First-principles data

compound	symmetry	system	functional	remark	result	lab value
Hf3S4Se2	Cm, monoclinic	-	PET-OMAD-S+D3(BJ) (machine-learned potential)	-	mean atomic volume 21.1 Å³/atom	-
CdSn4S5	I4, tetragonal	-	r2SCAN	doubtful: this method may have relaxed the cell to another structure than the given one	frequency of the lowest Γ-point optical mode (negative values denote imaginary frequencies) 34.24 cm^-1	-
Mg2C	Fm-3m, cubic	-	PBEsol	-	εs 16.6	-
Ag2CdSnS4	Pm, monoclinic	-	r2SCAN+rVV10	-	formation energy per atom -0.43 eV per atom	Ag2CdSnS4 (phase not stated): formation enthalpy = -383.3 kJ/mol (298 K)
SrCdSn2P4	I-4	-	r2SCAN	-	mh* (harmonic average over directions) 0.257 m₀	-
Cs2LiAlCl6	Fm-3m, cubic	(111) biaxial strain, ε = +2.25%	HSE06	without LO-TO splitting	top zone-centre optical mode 324 cm^-1	-
MoSSe	Cm	+0.75% biaxial strain in the (100) plane	CHGNet 0.3.0+D3(BJ) (machine-learned potential)	-	energy relative to the unstrained structure 1.709 meV atom⁻¹; mean in-plane stress σ∥ (positive = tensile) 1.843 GPa	-
Zr2AuCd	P4mm	-	TM	-	formation energy per atom -0.30 eV per atom	-
Ba2ZnSn	Fm-3m	-	SevenNet-0 (machine-learned potential)	-	incompressibility 19 GPa	-
AlGa4N5	I4/m, tetragonal	-	PBEsol	-	computed bandgap 1.08 eV	Al0.2Ga0.8N (alloy, P63mc): optical gap = 3.88 eV (film, n-type, on sapphire, from transmission cut-off near 320 nm, nominal composition, optical transmission)
Ti4TaWAl6	C2/m, monoclinic	-	HSE06	-	polycrystalline longitudinal sound velocity 6.280 km/s; transverse sound velocity vt of the polycrystalline aggregate 3.555 km/s; Debye temperature ΘD from the average sound velocity 468.6 K	-
Cs2AuH5	I4mm	-	PBEsol	-	frequency of the lowest Γ-point optical mode (negative values denote imaginary frequencies) 48.17 cm^-1	-
GaGeSb	R-3m, rhombohedral	-	PBEsol	-	frequency of the lowest Γ-point optical mode (negative values denote imaginary frequencies) 38.57 cm^-1	-
Ba3NiO4	R-3c, rhombohedral	-	r2SCAN+rVV10	-	magnetization M 0.25 μB per atom	-
WMo2S2Se4	Cm, monoclinic	-	LDA	doubtful: it includes the strain energy of another functional's geometry	formation energy per atom -0.81 eV per atom	-
Zn3As2O8	P-1, triclinic	-	r2SCAN+rVV10	-	mh* (harmonic average over directions) 1.695 m₀	-
Ca2CN2BrI	Cm, monoclinic	-	PET-MAD-S 1.6 (machine-learned potential)	-	arithmetic mean of the Voigt and Reuss shear moduli 12.03 GPa; Hill Young's modulus EH 29.79 GPa; Poisson's ratio (Voigt–Reuss–Hill average) 0.238; polycrystalline longitudinal sound velocity 3.236 km/s; transverse sound velocity vt of the polycrystalline aggregate 1.898 km/s; Debye temperature ΘD from the average sound velocity 219.6 K	-
CsCdCl2Br	P4/mmm, tetragonal	-	B3LYP	-	computed bandgap 2.68 eV	-
CsRb3Pd2H8	P-4, tetragonal	-	r2SCAN	-	formation energy per atom -0.35 eV per atom	-
CsRbAg2Se2	P4mm, tetragonal	in the CsRbNa2Se2 lattice	r2SCAN	-	frequency of the lowest Γ-point optical mode (negative values denote imaginary frequencies) 28.54 cm^-1	-
MgBi2F12	P-1, triclinic	-	rVV10	-	CBM effective mass 0.86 m₀	-
HfGeO4	Pmn2_1, orthorhombic	-	r2SCAN	doubtful: two programs disagree under PBEsol	formation energy per atom -2.72 eV per atom	-
Zn2SiO4	I-42m, tetragonal	-	LDA	-	mh* (harmonic average over directions) 1.596 m₀; arithmetic mean of the Voigt and Reuss shear moduli 33.20 GPa; Hill Young's modulus EH 90.65 GPa; elastic tensor component C11 152.9 GPa; elastic tensor component C12 96.46 GPa	-
AuPd	P-6m2	-	PBEsol	-	300 K lattice-scattering resistivity in the basal plane 4.717 micro-ohm cm; e-ph resistivity at 300 K (I ∥ c) 5.968 micro-ohm cm; electron-phonon coupling parameter 0.162; electron MFP at 300 K 21.36 nm	AuPd (alloy, Fm-3m): resistivity = 23.53 μΩ cm (293 K, recommended value from a critical evaluation of measurements)